Simulation summary

DFT-PBEsol gives In2AuNi2 in P3m1, No. 156 a lattice parameter a of 4.281 Å, a c-axis length of 5.223 Å, a density of 10.89 g/cm^3, a mean nearest-neighbour distance of 2.561 Å and a closest atom–atom distance of 2.508 Å.

DFT-PBE gives Fe substituting for Cu in Cu in Fm-3m (1 in 27) (remark: doubtful: the k-mesh, or the interpolation on it, may be too coarse) a lattice parameter a of 3.645 Å and a change in cell volume per atom of 0.163 %.

DFT-PBEsol predicts that IrMo in R-3m, No. 166 has a lattice parameter a of 2.731 Å and a c-axis length of 13.56 Å.

As measured, CuSr2O4 (I4/mmm) has a = 3.795, c = 12.507 Å (oxygen content 4-δ). DFT (LDA) gives CuSr2O4 in I4/mmm, No. 139 a lattice parameter a of 3.795 Å and a c-axis length of 12.06 Å.

DFT-PBE gives the point defect Co(Ni) in Ni4Fe in C2/m, No. 12 (1 out of 24) a lattice parameter a of 7.897 Å, a b lattice parameter of 3.542 Å, a c-axis length of 5.583 Å, an average bond length at the dopant site (12 nearest neighbors) of 2.497 Å and a change in cell volume per atom of 0.011 %.

DFT-PBEsol predicts that TiNbO4 in Pnc2 has a lattice parameter a of 5.027 Å, a b lattice parameter of 4.662 Å, a c-axis length of 5.588 Å, a density of 5.193 g/cm^3, a mean nearest-neighbour distance of 1.937 Å and a closest atom–atom distance of 1.928 Å.

DFT-PBEsol predicts that the point defect C(N) (site 1 of 4) in InSc2YN4 in Pmm2, No. 25 (+2% biaxial strain in the (001) plane (indexed on the ordered cell), 12.5% C doping) has a lattice parameter a of 3.331 Å, a b lattice parameter of 4.715 Å, a c-axis length of 6.498 Å, an average bond length at the dopant site (6 nearest neighbors) of 2.355 Å and a change in cell volume per atom of 0.570 %.

In the lab, NbYO4 (C2/c) shows a = 7.645, b = 10.999, c = 5.317 Å (structure refinement by Weitzel & Schröcke, on the paper's own axes). DFT-PBE predicts that fergusonite NbYO4 has a lattice parameter a of 7.140 Å, a b lattice parameter of 11.09 Å, a c-axis length of 5.128 Å and a ∠(a, c) of the conventional cell of 132.0 degrees.

DFT (LDA) predicts that Ni2Y2SiTe in R3m, No. 160 has a lattice parameter a of 4.288 Å, a c-axis length of 21.30 Å, a density of 6.624 g/cm^3, a mean nearest-neighbour distance of 2.558 Å and a closest atom–atom distance of 2.448 Å.

DFT (r2SCAN) gives the point defect N(C) (next to 3 Mo and 3 Nb) in Mo2Nb3TiC3 in P3m1, No. 156 (with 8.33% nitrogen) a lattice parameter a of 3.091 Å, a c-axis length of 14.49 Å, an average bond length at the dopant site (6 nearest neighbors) of 2.148 Å and a change in cell volume per atom of -0.157 %.

DFT-PBEsol gives the point defect Ir(Pt) (next to 4 Co and 8 Cu) in Cu3Pt2Co3 in P4mm, No. 99 (with 25% iridium) a lattice parameter a of 3.655 Å, a c-axis length of 7.197 Å, an average bond length at the dopant site (12 nearest neighbors) of 2.573 Å and a change in cell volume per atom of -0.346 %.

DFT (r2SCAN) gives AlIn2Sc3N6 in P4mm, No. 99 a lattice parameter a of 3.196 Å and a c-axis length of 13.47 Å.

Experimentally, GaP (F-43m) has a = 5.45 Å (zincblende, table headed low temperature). DFT-PBE gives GaP a lattice parameter a of 5.504 Å.

As measured, BiTeI (P3m1) has a = 4.336, c = 6.84 Å and a density of 6.91 g/cm³ (experimental density). PBE+D3(BJ) gives BiTeI in P3m1, No. 156 a lattice parameter a of 4.338 Å, a c-axis length of 6.819 Å, a density of 6.925 g/cm^3, a mean nearest-neighbour distance of 3.117 Å and a mean layer spacing of 6.819 Å.

DFT-PBEsol gives the point defect Bi(Y) (site 2 of 3) in ScY3O6 in R3, No. 146 (1 out of 9) a lattice parameter a of 5.663 Å, a c-axis length of 14.76 Å, an average bond length at the dopant site (6 nearest neighbors) of 2.372 Å and a change in cell volume per atom of 1.415 %.

DFT-PBEsol predicts that NiIrSi4 in R-3m, No. 166 has a lattice parameter a of 3.917 Å, a c-axis length of 19.23 Å, a density of 7.082 g/cm^3, a mean nearest-neighbour distance of 2.362 Å and an Ir–neighbour distance averaged over the 8 closest atoms of 2.433 Å.